Computed values

Crystal  Space group  Case  Theory  Remark  Result  experimental value
PbCdSTe  R3m  P = 1 GPa  HSE06  -  ΔV/V0 -1.712 %  -
Bi8Te3  R-3m  -  SevenNet-0+D3(BJ) (machine-learned potential)  -  lowest zone-centre optic mode frequency (negative when imaginary) 21.80 cm^-1  -
Cd4ZnSe5  I-4  -3.6% biaxial strain in the (001) plane  Stillinger-Weber (force field)  -  average volume per atom 26 Å3/atom  -
K3MnCl5  I4/mcm  spins alternating (101) planes  PBEsol  -  average volume per atom 27 Å3/atom  -
In2Ga2GeO8  C2/m  -  PBEsol  doubtful  reciprocal of the direction-averaged inverse hole effective mass 4.435 mₑ  -
Cu7Ge  Fm-3m  -  rMS-RPBEl  -  average volume per atom 12 Å3/atom  -
HfZrTiSe6  Cm  +1% uniaxial strain along [100]  rev-vdW-DF2  -  density of states N(E) averaged over approximately EF ± 0.2 eV 0.179 states/eV per atom; E(ε) − E(0) 0.691 meV per atom; uniaxial stress (+ tensile, − compressive) 1.010 GPa  -
VGe2  P6222  -  HISS  -  calculated bandgap energy 0.0 eV  -
NiPdCu4Zn6  I4/mmm  -  r2SCAN+rVV10  -  average volume per atom 12 Å3/atom  -
CdPbTe2  P4/mmm  -  r2SCAN  -  bulk elastic modulus 46 GPa  -
CaAu2SiSe4  I222  -  PBEsol  doubtful: it relaxed to a cell whose proportions differ from the given one's by over 8%  average volume per atom 25 Å3/atom  -
CrFe2Ni5  I4/mmm  -3% (001) biaxial strain, out-of-plane dimension fixed  optB86b-vdW  doubtful  density of states N(E) averaged over approximately EF ± 0.2 eV 0.968 states/eV per atom; spin polarization near the Fermi level -60.21 %; highest spin magnetic moment among all atomic sites 2.301 Bohr magnetons  -
Hf4CO  Cmmm  -  r2SCAN  -  cell parameter a 7.568 Å; b-axis length 7.607 Å; c lattice constant 3.288 Å; crystallographic density Dx 13.02 g/cm3; average nearest-neighbor distance 2.228 Å; shortest interatomic distance involving Hf 2.199 Å  -
USbTe  P4/nmm  -  r2SCAN  -  net magnetic moment μ 0.9 μB per atom  saturation moment per atom = 0.6433 μB (2 K, vibrating-sample magnetometry)
Si-III  -  uniaxial [110] strain of -1.5%  GFN1-xTB (tight binding)  -  E(ε) − E(0) 1.538 meV per atom; uniaxial stress (+ tensile, − compressive) -1.584 GPa  -
ordered CdSe0.8Te0.2  I4/mmm  -  PBEsol  -  density of states N(E) averaged over approximately EF ± 0.2 eV 0.278 states/eV per atom  -
WNbV2C3  R3m  -  r2SCAN  -  average volume per atom 11 Å3/atom  -
GaAl4N2P3  R3m  -  PET-MAD-S 1.6 (machine-learned potential)  -  average volume per atom 16 Å3/atom  -
Y6AsP4Bi  C2/m  uniaxial [001] strain of +1.6%  r2SCAN  -  calculated bandgap energy 0.0 eV  -
ordered Ta0.3Nb0.7  C2/m  -  r2SCAN  -  cell parameter a 13.63 Å; b-axis length 4.667 Å; c lattice constant 5.725 Å; crystallographic density Dx 11.00 g/cm3; average nearest-neighbor distance 2.847 Å; conventional unit cell angle β 98.26 deg  -
CoSc2O  R-3m  -3% uniaxial strain along [0001]  r2SCAN  -  density of states N(E) averaged over approximately EF ± 0.2 eV 0.661 states/eV per atom; Fermi-surface average of vF 3.228 10⁵ m/s; E(ε) − E(0) 7.743 meV per atom; uniaxial stress (+ tensile, − compressive) -6.406 GPa  -
Ag2HgSnS2Te2  Fmm2  -  HSE06  -  calculated smallest valence-to-conduction band gap at the same k-point 0.338 eV  -
Cs3LuF6  Fm-3m  -  MS2  doubtful: it includes the strain energy of another functional's geometry  heat of formation -3.3 eV/atom  -
DyAgCu4  F-43m  (111) plane strained biaxially by +1%  PBEsol  -  highest spin magnetic moment among all atomic sites 4.762 Bohr magnetons; mean in-plane stress σ∥ (positive = tensile) 1.697 GPa  -